Mg3O(OH)4 (space group P-3m1); vdW-DF-cx; density: 2.59 g/cm³; energy above competing phases: 17 meV/atom
MnCu4Sb2 (space group R-3m); r2SCAN+rVV10; volume: 16 Å³ per atom
Cd2(OH)4·3H2O (space group C2); r2SCAN+D3; density: 3.53 g/cm³; energy above competing phases: 13 meV/atom
LiVF3 (space group P6322); r2SCAN+U; magnetic moment: 0.6 μB per atom
Hg3F2 (space group Cmce); r2SCAN+D4; volume: 19 Å³ per atom
KSc(SO4)2 (space group R3); PBE0; calculated band gap: 7.5 eV
Zr4Pt3Be2Si3 (space group Pm); r²SCAN; density: 9.26 g/cm³; energy above competing phases: 52 meV/atom; cohesive energy: 6.11 eV/atom; states at Fermi level: 0.38 per eV per atom
Lu10O11(SeO3)4 (space group P1); HSE; formation energy: -2.8 eV per atom
KMn4As3 (space group P4/mmm); r²SCAN; formation energy: -0.6 eV per atom
PbHgF4 (space group I41/amd); optB86b-vdW; formation energy: -2.0 eV per atom
WOBr4 (space group I4), gap: HSE06, wavelength: 589, thickness: 500; r2SCAN+rVV10 with independent particles and HSE06's gap; electronic permittivity by independent particles: 7.03
CsNa5As2 (space group P-3m1); r2SCAN+rVV10; volume: 30 Å³ per atom
K2As (space group R-3m); r2SCAN+rVV10; density: 2.58 g/cm³; energy above competing phases: 21 meV/atom; cohesive energy: 2.13 eV/atom
Sb2O3 (space group Cmc21); r2SCAN+D4; magnetic moment: 0.0 μB per atom
LiBa2Si3 (space group Fmmm); GGA-PBE; volume: 27 Å³ per atom
Cu4FeS5 (space group I-4); GGA-PBE; magnetic moment: 0.2 μB per atom
Co2S2BrCl (space group Pmm2); r2SCAN+rVV10; magnetic moment: 0.0 μB per atom
Cs2CeAt6 (space group C2/m); HSE; calculated least direct gap: 1.51 eV
FePdOCl3 (space group P21/m); HSE; magnetic moment: 0.0 μB per atom
PdSe2I2Br4 (space group P-1); r2SCAN+rVV10; magnetic moment: 0.0 μB per atom
Ag2GeTe3 (space group Cmc21); r2SCAN+rVV10; formation energy: 0.0 eV per atom
CdNiF6 (space group R-3); r²SCAN; volume: 12 Å³ per atom
Li3Ti2O5 (space group C2/m); r²SCAN; formation energy: -2.9 eV per atom
Na3VCl6 (space group P63/mcm), ion: Na, by: vacancy; the learned potential PET-OMat (on structures that it relaxed and DFT didn't); migration barrier for Na by vacancies, by a learned potential: 0.34 eV; migration barrier for Na by vacancies in all three directions, by a learned potential: 0.34 eV
MgMnO3 ilmenite; r2SCAN+U; density: 4.37 g/cm³; energy above competing phases: -17 meV/atom
Ag2FeGeSe4 (space group I-42m); r²SCAN; magnetic moment: 0.0 μB per atom
Er2Si2O7 (space group C2/m); r²SCAN (remark: 4f moments left out); magnetic moment: 0.0 μB per atom
Cs2HgTe (space group Fm-3m); GGA-PBE; magnetic moment: 0.0 μB per atom
Hf2Nb2N3 (space group R-3m); r²SCAN; volume: 13 Å³ per atom
W2CoB (space group Cmcm); r²SCAN; largest atomic moment: 1.08 μB; magnetisation: 0.00 T; size of the spin polarisation at Fermi level: 0.0 %; lead of parallel spins over the best other order: -21 meV per magnetic atom
weberite Na2NiCrF7; r2SCAN+U; volume: 12 Å³ per atom; vs expt.: volume 12.37 Å³/atom (diffraction)
FeF3·2H2O (space group C2/m); r2SCAN+U+rVV10; density: 2.66 g/cm³; energy above competing phases: 19 meV/atom